Simulation summary

With MS0, we obtain for tetragonal Nb<sub>3</sub>IrRu<sub>2</sub> [P4/mmm] an average volume per atom of 15.7 Å³/atom.

With BEEF-vdW, we obtain for rhombohedral AuFeO<sub>2</sub> [R-3m] an average volume per atom of 13.0 Å³/atom.

Calculations on triclinic ordered Ba<sub>0.5</sub>Ca<sub>0.5</sub>PAs [P-1] with PBEsol yield an average volume per atom of 23.8 Å³/atom.

As measured, unstrained MgO (Fm-3m) has a volume of 9.31 Å³/atom (296 K, diffraction). Calculations on h-MgO [P6<sub>3</sub>/mmc] (ε<sub>biax</sub> = +1.5% in the (11-20) plane) with r2SCAN yield an average volume per atom of 11.1 Å³/atom.

With PBEsol, we obtain for monoclinic Ge<sub>4</sub>Sn<sub>2</sub>S<sub>4</sub>TeSe [Cm] (ε<sub>biax</sub> = -1% in the (001) plane) an average volume per atom of 22.0 Å³/atom.

With PET-OMat-S (machine-learned potential), we obtain for W2Au3Zn [P4/mmm] an average volume per atom of 16.5 Å³/atom.

With r2SCAN+D3(BJ)-ATM+SOC, we obtain for orthorhombic Ti<sub>3</sub>Mo [Imma] an average volume per atom of 16.3 Å³/atom.

Calculations on tetragonal ordered Ti<sub>0.5</sub>Zr<sub>0.5</sub>TaSi [I4mm] with PET-OMAD-S (machine-learned potential) yield an average volume per atom of 17.1 Å³/atom.

With HSE06, we obtain for SrCo2In2 [I4/mmm] an average volume per atom of 20.3 Å³/atom.

With PET-OMAD-S (machine-learned potential), we obtain for tetragonal ordered HgS<sub>0.8</sub>Te<sub>0.2</sub> [I-4m2] an average volume per atom of 27.0 Å³/atom.

With PET-OMAD-S (machine-learned potential), we obtain for Cd4SnSe2Te3 [R3m] an average volume per atom of 25.7 Å³/atom.

Calculations on tetragonal InGaTe<sub>5</sub> [I-4] with LDA yield an average volume per atom of 30.4 Å³/atom.